Calculated properties

AgCd<sub>2</sub>BaSi (space group I4mm)
functional: DFT (PBEsol)
computed VBM–CBM gap: 0.0 eV

SiO<sub>2</sub> (space group P2<sub>1</sub>/c)
functional: DD-r2SCANH
computed smallest direct gap: 10.48 eV
measured: SiO2 (P42/mnm): optical gap = 8.75 eV (single crystal, 290 K, optical absorption threshold)

Ca<sub>3</sub>Sr<sub>2</sub>BaAs<sub>6</sub> (space group R32)
functional: hybrid DFT (HSE06)
max. Γ phonon freq. (computed cell): 231.4 cm⁻¹
energy relative to the composition-weighted average of BaCaAs<sub>2</sub> and SrCaAs<sub>2</sub> in their P-6m2 forms: 6.256 meV per atom

Ga<sub>3</sub>In<sub>2</sub>Sc<sub>2</sub>N<sub>7</sub> (space group R3m)
functional: DFT (PBEsol)
V/N: 11 Å3/atom

Al<sub>2</sub>Ni (space group I4/mcm)
functional: DFT (r2SCAN)
ρλ along the c-axis: 14.60 10⁻¹⁶ Ω m²

AlB<sub>5</sub>N<sub>6</sub> (space group P3m1), +2.25% (0001) biaxial strain
functional: DFT (PBEsol)
frequency of the lowest Γ-point optical mode (negative values denote imaginary frequencies): 156.1 cm⁻¹
lattice thermal conductivity (κ<sub>xx</sub> + κ<sub>yy</sub> + κ<sub>zz</sub>)/3 at 300 K: 148.9 W/m-K
lattice thermal conductivity perpendicular to the c axis at 300 K: 189.8 W/m-K
mean phonon thermal conductivity κ<sub>ph</sub> at 300 K, excluding phonon-isotope scattering: 176.8 W/m-K

Ti2MoWGe4Si4 (space group C222)
functional: DFT (r2SCAN)
V/N: 15 Å3/atom

LiBC (space group P-6m2)
functional: PET-OMat-S (machine-learned potential)
remark: without LO-TO splitting
highest phonon wavenumber at q = 0 (without LO–TO splitting): 1107 cm⁻¹
measured: LiBC (hexagonal, alternating B-C layers, P63/mmc): highest zone-centre phonon = 1167 cm⁻¹ (single crystal, polarized Raman backscattering)

Al<sub>2</sub>Cu<sub>3</sub>Y (space group P6/mmm)
functional: PET-OMat-S (machine-learned potential)
elastic stiffness c44: 65.59 GPa
ν (Hill average): 0.251
polycrystalline P-wave velocity: 5.472 km/s
aggregate shear-wave velocity V<sub>S</sub>: 3.156 km/s
Debye temperature (elastic): 414.4 K

Mo<sub>2</sub>SiP (space group P4mm)
functional: HSE12s
near-Fermi-level density of states (DOS, window half-width ≈ 0.2 eV): 0.301 states/eV per atom
average Fermi velocity: 5.758 10⁵ m/s

ThGeSe (space group I4/mmm)
functional: DFT (r2SCAN)
lattice parameter a: 4.061 Å
lattice parameter c: 17.64 Å
crystal density: 8.760 g/cm^3
mean nearest-neighbour (NN) spacing: 2.981 Å
avg. distance from Ge to its 8 NNs: 2.983 Å
measured: ThGeSe (phase not stated): density = 8.75 g/cm³ (tetragonal, experimental density)

Al3AsSb2 (space group Imm2), at 3 GPa
functional: PBE0
computed VBM–CBM gap: 2.3 eV